KGe3TaO9 (P-6c2): theory against experiment

### Highest zone-center phonon (calculated without LO-TO splitting)
| source | value | notes |
|---|---|---|
| r²SCAN | 987 cm⁻¹ | calculated |
| measured | 976 cm⁻¹ | powder, Raman |

### Volume
| source | value | notes |
|---|---|---|
| r²SCAN | 15.44 Å³/atom | calculated |
| r2SCAN+rVV10 | 15.22 Å³/atom | calculated |
| measured | 15.25 Å³/atom | diffraction |